Formula	Symmetry	System	Functional	Remark	top zone-centre optical mode [cm-1]	measured
Hf2Al	#140	-	PBEsol	without LO-TO splitting	424	-
Pd7Hg	Fm-3m	-	HSE06	without LO-TO splitting	209	-
Ga3AlP2Sb2	P3m1	-	PET-OMat-S (machine-learned potential)	without LO-TO splitting	400	-
Hf2SnS3Se3	R3	-	r2SCAN+rVV10	without LO-TO splitting	315	-
Pb3Ge2SeTe4	#160	-	PBEsol	without LO-TO splitting	153	-
H4GeNCl3	R3	at 2 GPa	LDA	without LO-TO splitting	3240	-
Li2InBS4	#82	-	MACE-MPA-0+D3(BJ) (machine-learned potential)	without LO-TO splitting	589	-
Cs3F2Br	#164	-	PBEsol	without LO-TO splitting	197	-
4H-gallium monoselenide	-	uniaxially strained by +1% along [1-100]	r2SCAN+D3(BJ)	without LO-TO splitting	309	unstrained GaSe (ε, P-6m2): highest zone-centre phonon 307.8 cm⁻¹ (298 K, A1' mode, Raman)
alpha-tungstia	#130	uniaxially strained by +3% along [110]	r2SCAN	without LO-TO splitting	1074	-
MgZr3N	#47	-	HSE06	without LO-TO splitting	588	-
Ta2AuZn	#123	-	HSEsol	without LO-TO splitting	237	-
PbGe2Br6	#12	-	rVV10	without LO-TO splitting	167	-
PtRhAl2	#139	-	r2SCAN	without LO-TO splitting	340	-
PtNi2Ge4	R-3m	-	PBEsol	without LO-TO splitting	260	-
LaCuMnGe2	I-4m2	-	PET-OMat-S (machine-learned potential)	without LO-TO splitting	240	-
MgBe4S2Se3	Imm2	on the lattice of CdBe4S2Se3	PBEsol	without LO-TO splitting	594	-
Pb2Sn2HgS5	#8	+1.5% isotropic strain within the (010) plane	r2SCAN	without LO-TO splitting	324	-
CaAgSeCl	#166	-	rVV10	without LO-TO splitting	243	-
GeSi2	#12	-	r2SCAN	without LO-TO splitting	508	-
In3GaAlAs5	#8	-	PET-OMat-S+D3(BJ) (machine-learned potential)	without LO-TO splitting	343	-
TiNbMoSi	#99	-	PBEsol	without LO-TO splitting	312	-
CsNaZn2P2	#164	-	PET-OMat-S (machine-learned potential)	without LO-TO splitting	307	-
ZnScInSSe3	#1	-	PBEsol	without LO-TO splitting	341	-
tristrontium aluminate	#139	+1.6% isotropic strain within the (001) plane	PBEsol	without LO-TO splitting	733	-
ytterbium oxide chloride	#166	4 GPa	r2SCAN+D3(BJ)	without LO-TO splitting	479	-
SrZn2In	F-43m	on the lattice of SrMg2In	LDA	without LO-TO splitting	135	-
LuSb2O4Cl	#123	+2.4% isotropic strain within the (100) plane	PBEsol	without LO-TO splitting	551	-
1T-SnSe2	P-3m1	+1.12% shear strain between [11-20] and [0001]	optB88-vdW	without LO-TO splitting	226	-
Heusler Co2MnGa	-	ε = +4.5% along [111], all other strain components zero	r2SCAN	without LO-TO splitting	270	Co2MnGa (Fm-3m): highest zone-centre phonon 260 cm⁻¹ (film, room-temperature infrared reflectance and transmittance)
Sc3Sb2Se	#71	ε = -3.6% along [100], all other strain components zero	PET-OMAD-S (machine-learned potential)	without LO-TO splitting	270	-
AgZn2I5	#1	3 GPa	r2SCAN	without LO-TO splitting	209	-